First-principles data

* Ti3Mn in Immm: PET-OMAD-S (machine-learned potential) atomic volume 14.6 Å^3/atom
* K2Mg2AsSb in P4mm: PBEsol on HSE06 bands + spin-orbit coupling isotropically averaged electron mobility μe at 300 K 287.1 cm²/(V s), electron mobility in the ab plane at 300 K 304.3 cm²/(V s), μe,∥c (300 K) 252.6 cm²/(V s), hole mobility at 300 K averaged over x, y and z 32.36 cm²/(V s), basal-plane hole mobility at 300 K 47.83 cm²/(V s), mobility of holes in the c direction at 300 K 1.428 cm²/(V s)
* Sc3AlN4 in C2/m, -0.75% biaxial strain in the (001) plane: PET-MAD-S 1.6 (machine-learned potential) energy relative to the unstrained structure 1.801 meV atom⁻¹, average in-plane stress (σxx + σyy)/2 (tensile > 0) -3.704 GPa
* Cu2ZnGeTe3S in Cm, +2.4% uniaxial strain along [010]: PET-OMAD-S (machine-learned potential) lowest q = 0 optical phonon frequency ν_opt (minus sign if imaginary) 55.39 1/cm
* Sn4RuP4 in P1: LDA electron effective mass m* 0.22 mₑ
* MgZn3Se3Te in P3m1: PET-MAD-S 1.6 (machine-learned potential) ΔHf -0.92 eV atom⁻¹
* SrCaMgN6C6O6 in R3: r2SCAN εs 9.8
* Ba6Se3TeS2 in C2/m: r2SCAN+D4 atomic volume 36.4 Å^3/atom
* BaN6 in Fddd, on the lattice of CaN6: GLLB-SC calculated energy band gap 6.03 eV
* BeO in Pm-3n, at 5 GPa: PET-OMat-S (machine-learned potential) atomic volume 8.3 Å^3/atom [measured: BeO (P63mc) at ambient pressure: volume = 6.90 Å³/atom (diffraction)]
* Zn4SeTe3 in P-4m2: PBEsol (remark: without LO-TO splitting) highest Γ-point phonon frequency 209 1/cm
* HfMoInN in P-3m1: MACE-MPA-0 (machine-learned potential) bulk modulus K 132 GPa
* CaV2O6 in C2/m, +0.5% uniaxial strain along [001]: PBEsol energy relative to the unstrained structure 0.109 meV atom⁻¹, σ_uniaxial (tensile > 0) 0.291 GPa
* Sc2In3YN6 in C2/m: LDA calculated energy band gap 1.85 eV
* TaRh2Ga in I4/mmm: PET-OMat-S (machine-learned potential) atomic volume 15.0 Å^3/atom
* CsCl-type VRu, +3% uniaxial strain along [111]: HSE06 calculated energy band gap 0.00 eV [measured: unstrained VRu (CsCl type, Pm-3m): band gap = 0 eV (a metal, no gap)]